{"compound": "HfTi2VO8", "space_group": "#8", "system": "+1.5% biaxial strain in the (001) plane", "method": "PBE+U", "calculated band gap [eV]": 1.61}
{"compound": "Hf3Zr2S10", "system": "two-dimensional (2D) nanosheet, +1% uniaxial strain along a shortest lattice vector", "method": "r²SCAN", "hole mass (harmonic mean over directions) [m_e]": 0.279, "energy relative to the unstrained cell [meV/atom]": 0.911, "uniaxial stress, positive in tension [N/m]": 0.812}
{"compound": "KNaH2Se2", "space_group": "#6", "method": "PBEsol", "remark": "doubtful: it includes the strain energy of another functional's geometry", "formation energy [eV per atom]": -0.61}
{"compound": "CdSn3O4", "system": "two-dimensional (2D) nanosheet", "method": "HSE06@PBE", "remark": "doubtful", "electron affinity [eV]": 3.53}
{"compound": "MgIn2O4", "space_group": "#139", "method": "PBEsol", "remark": "doubtful: it includes the strain energy of another functional's geometry", "formation energy [eV per atom]": -1.54}
{"compound": "PbGe5C6", "space_group": "P3m1", "system": "on the lattice of PbSi5C6", "method": "PBEsol+D3", "electron effective mass [electron masses]": 0.40}
{"compound": "WMoP2Br2", "space_group": "P-6m2", "system": "at 0.5 GPa", "method": "optB88-vdW", "density of states within about 0.2 eV of the Fermi level [states/eV per atom]": 0.988}
{"compound": "PbHfO3", "space_group": "#160", "method": "WC", "volume [Å³ per atom]": 14.1, "observed": "PbHfO3 (Pbam): volume 14.10 Å³/atom (100 K, diffraction)"}
{"compound": "AgCuF4", "space_group": "#14", "system": "+2.4% shear strain between [001] and [010]", "method": "PET-OMat-S+D3(BJ) (machine-learned potential)", "energy relative to the unstrained cell [meV/atom]": 0.150, "shear stress [GPa]": 0.156}
{"compound": "wurtzite GaP", "system": "-1.6% uniaxial strain along [0001]", "method": "PBEsol+SOC", "calculated smallest direct gap [eV]": 1.165, "observed": "GaP (P63mc): band gap 2.19 eV (nanostructure, film, 10 K, photoluminescence excitation)"}
{"compound": "PtGe2", "space_group": "#58", "method": "PET-OMAD-S (machine-learned potential)", "formation energy [eV per atom]": -0.39}
{"compound": "Pt3SSe3Te2", "space_group": "P3m1", "system": "+1% biaxial strain in the (0001) plane", "method": "PBE+D3(BJ)", "volume [Å³ per atom]": 20.9}